DFT results

Ti2CN (P4/mmm) by PET-MAD-S 1.6 (machine-learned potential) -> volume 10 Å^3/atom
B1 VC by DFT (PBE) -> volume 9 Å^3/atom; vs experimental value: volume 9.14 Å³/atom (diffraction)